[an optimally tuned hybrid with spin-orbit coupling] monoclinic Ba2V2Te2O11 (P21/m), geometry optimized with r2SCAN: calculated least direct gap = 5.47 eV
[PBE0] Sr2SnSe5 (P21212): calculated least direct gap = 2.59 eV
[PBE0] LiBa4Ga5Se12 (P-421c), on the r2SCAN+rVV10 structure: calculated least direct gap = 3.60 eV
[HSE06+D3] rutile SnO2 (P42/mnm): calculated least direct gap = 3.13 eV [measured: band gap 3.6 eV (tetragonal)]
[r²SCANh] cubic dicesium tin hexaiodide (Fm-3m), geometry: r2SCAN-rVV10: calculated least direct gap = 0.80 eV
[B3LYP] LuCd4O(BO3)3 (Cm): calculated least direct gap = 4.03 eV
[LC-ωPBE] cubic DyNiSb (F-43m), geometry optimized with r2SCAN (remark: 4f levels left out): calculated least direct gap = 5.10 eV
[r²SCAN0] h-yttrium manganate (P63cm), structure optimized with r2SCAN+U: calculated least direct gap = 3.68 eV [measured: optical gap 1.28 eV (hexagonal, single crystal, 298 K, absorption edge)]
[vdW-DF-cx] rhombohedral chromic bromide: calculated least direct gap = 1.41 eV [measured: optical gap 1.48 eV (1.6 K, photoluminescence)]
[revPBE] rutile zinc(II) fluoride: calculated least direct gap = 3.67 eV [measured: band gap 7.0 eV]
[B3LYP] tetragonal Mn3Ta2O8 (I41/a), structure optimized with r2SCAN+U: calculated least direct gap = 4.00 eV
[PBE0] B1 magnesium monoxide: calculated least direct gap = 7.30 eV [measured: band gap 7.77 eV (reflectance)]
[SCAN] Cs2AgF4 (Cmce): calculated least direct gap = 1.47 eV
[B3LYP] orthorhombic palladium diselenide, geometry optimized with r2SCAN (remark: it relaxed far from the starting structure): calculated least direct gap = 1.95 eV
[revTPSS] orthorhombic Cs2ZnGe3Se8 (P212121): calculated least direct gap = 1.62 eV [measured: band gap 2.31 eV (orthorhombic)]
[MS2] epsilon-tellurium(IV) iodide: calculated least direct gap = 2.06 eV